First-principles data

Task: estimate the r2SCAN result for a substitutional Sb impurity at the Ti site (site 2 of 2) in D024 Pd₃Ti [P6₃/mmc] (1-in-12 replacement).
Answer: lattice constant a 5.524 Å, c lattice constant 9.009 Å, doped-site bond distance d_avg, averaged over the 12 nearest neighbours 2.816 Å and ΔV/V (per-atom volumes) 0.853 %

Task: estimate the r2SCAN+D3(BJ) result for a substitutional P impurity at the C site in H₆CdI₂C₂N₂O₂ [P1̄] (1-in-4 replacement).
Answer: lattice constant a 4.167 Å, lattice parameter b 7.659 Å, c lattice constant 8.309 Å, mean distance between the dopant and the closest atom 1.415 Å and ΔV/V (per-atom volumes) 2.660 %

Task: estimate the r2SCAN result for GeLaPtSi [P2₁/m].
Answer: lattice constant a 4.355 Å, lattice parameter b 4.342 Å and c lattice constant 8.883 Å

Task: estimate the HSE06 result for KNaRbSb [P3̄m1].
Answer: lattice constant a 5.675 Å and c lattice constant 11.39 Å

Q: What does PBEsol give for ordered Cs₀.₅Na₂.₅Bi [P3m1]?
A: The lattice constant a is 5.450 Å, the c lattice constant is 11.30 Å, the theoretical density is 3.805 g cm⁻³, the average nearest-neighbor distance ⟨dNN⟩ is 3.249 Å and the mean separation ⟨d⟩ between sodium and its 6 closest neighbors is 3.357 Å.

Q: What does PBEsol give for Mn5Fe2 [C2/c]?
A: The lattice constant a is 10.75 Å, the lattice parameter b is 4.237 Å, the c lattice constant is 6.264 Å, the theoretical density is 9.025 g cm⁻³, the average nearest-neighbor distance ⟨dNN⟩ is 2.375 Å and the lattice parameter β (conventional cell) is 94.53 degrees.

Q: What does r2SCAN give for Au₂Se₄SnSr [I222]?
A: The lattice constant a is 6.814 Å, the lattice parameter b is 7.923 Å, the c lattice constant is 8.525 Å, the theoretical density is 6.611 g cm⁻³, the average nearest-neighbor distance ⟨dNN⟩ is 2.550 Å and the shortest nearest-neighbor distance is 2.441 Å.

Task: estimate the r2SCAN result for N₆NbTi₄Zr [P2/m].
Answer: lattice constant a 4.342 Å, lattice parameter b 4.343 Å and c lattice constant 6.867 Å

Q: What does r2SCAN give for Ga₂PoSe₄ [I4/m]?
A: The lattice constant a is 7.749 Å, the c lattice constant is 6.429 Å, the theoretical density is 5.714 g cm⁻³, the average nearest-neighbor distance ⟨dNN⟩ is 2.500 Å and the shortest nearest-neighbor distance is 2.434 Å.

Task: estimate the r2SCAN+D3(BJ) result for ordered PtSe₁.₂Te₀.₈ [P3m1].
Answer: lattice constant a 3.872 Å and c lattice constant 25.62 Å

Q: What does r2SCAN+D3(BJ) give for ordered Sn₀.₅Ge₀.₅S₀.₅Se₁.₅ [Cm]?
A: The lattice constant a is 13.79 Å, the lattice parameter b is 3.678 Å, the c lattice constant is 12.68 Å, the theoretical density is 5.344 g cm⁻³, the average nearest-neighbor distance ⟨dNN⟩ is 2.541 Å and the lattice parameter β (conventional cell) is 117.2 degrees.

Q: What does PBEsol give for a substitutional Fe impurity at the Cu site in CuIr₂Nb [I4/mmm] (x_Fe = 20%)?
A: The lattice constant a is 3.920 Å, the c lattice constant is 7.407 Å, the doped-site bond distance d_avg, averaged over the 12 nearest neighbours is 2.709 Å and the ΔV/V (per-atom volumes) is -0.077 %.

Task: estimate the r2SCAN result for a substitutional Pb impurity at the In site in Br₆InTl₂Y [R3] (1-in-4 replacement).
Answer: lattice constant a 8.234 Å, c lattice constant 18.98 Å, doped-site bond distance d_avg, averaged over the 6 nearest neighbours 3.372 Å and ΔV/V (per-atom volumes) -3.680 %

Q: What does r2SCAN+rVV10 give for ordered MoS₀.₇₅Se₀.₅Te₀.₇₅ [Pm]?
A: The lattice constant a is 5.754 Å, the lattice parameter b is 3.343 Å and the c lattice constant is 13.54 Å.

Task: estimate the r2SCAN result for Re substituting for Pb in rock-salt PbTe [Fm-3m] (6.25% Re).
Answer: lattice constant a 6.495 Å, doped-site bond distance d_avg, averaged over the 6 nearest neighbours 2.800 Å and ΔV/V (per-atom volumes) -1.787 %

Task: estimate the r2SCAN result for a substitutional Ge impurity at the Al site (next to 4 P) in ordered AlP₀.₇₅As₀.₂₅ [Pmm2] (1-in-16 replacement).
Answer: lattice constant a 3.919 Å, lattice parameter b 7.821 Å, c lattice constant 5.526 Å, doped-site bond distance d_avg, averaged over the 4 nearest neighbours 2.430 Å and ΔV/V (per-atom volumes) 0.309 %

Task: estimate the r2SCAN result for a substitutional In impurity at the Si site in Mn5Si3-type pentatitanium trisilicide (1-in-12 replacement).
Answer: lattice constant a 7.489 Å, c lattice constant 5.150 Å, doped-site bond distance d_avg, averaged over the 11 nearest neighbours 2.808 Å and ΔV/V (per-atom volumes) 2.034 %

Q: What does r2SCAN give for GaPt₁₂Sn₃ [P4/mmm]?
A: The lattice constant a is 4.000 Å and the c lattice constant is 15.96 Å.

Q: What does r2SCAN give for AlIn₅P₄Sb₂ [Pmm2]?
A: The lattice constant a is 4.261 Å, the lattice parameter b is 12.88 Å and the c lattice constant is 6.050 Å.

Task: estimate the r2SCAN result for a substitutional Cd impurity at the In site (site 3 of 3) in AgIn₅ [P4/mmm] (1-in-20 replacement).
Answer: lattice constant a 3.268 Å, c lattice constant 13.58 Å, doped-site bond distance d_avg, averaged over the 12 nearest neighbours 3.172 Å and ΔV/V (per-atom volumes) -0.665 %

Task: estimate the PBEsol result for ordered LaP₀.₈Sb₀.₂ [C2/m].
Answer: lattice constant a 14.25 Å, lattice parameter b 4.276 Å, c lattice constant 10.55 Å, theoretical density 5.585 g cm⁻³, average nearest-neighbor distance ⟨dNN⟩ 2.979 Å and lattice parameter β (conventional cell) 119.6 degrees

Q: What does r2SCAN+D3(BJ) give for GaInS₃ [Cmc2₁]?
A: The lattice constant a is 3.763 Å, the lattice parameter b is 19.20 Å, the c lattice constant is 6.153 Å, the theoretical density is 4.194 g cm⁻³, the average nearest-neighbor distance ⟨dNN⟩ is 2.327 Å and the average interlayer distance d is 9.601 Å.
In experiments on GaInS3 (Cmc21), a = 3.811, b = 19.06, c = 6.194 Å (on the paper's own axes).

Q: What does r2SCAN give for a substitutional Zn impurity at the In site in Al₄As₆BIn [P3m1] (1-in-4 replacement)?
A: The lattice constant a is 3.950 Å, the c lattice constant is 19.55 Å, the doped-site bond distance d_avg, averaged over the 4 nearest neighbours is 2.410 Å and the ΔV/V (per-atom volumes) is -1.372 %.

Task: estimate the PBEsol result for a substitutional Na impurity at the Zn site in zinc telluride (1-in-16 replacement).
Answer: lattice constant a 6.101 Å, doped-site bond distance d_avg, averaged over the 4 nearest neighbours 2.873 Å and ΔV/V (per-atom volumes) 1.762 %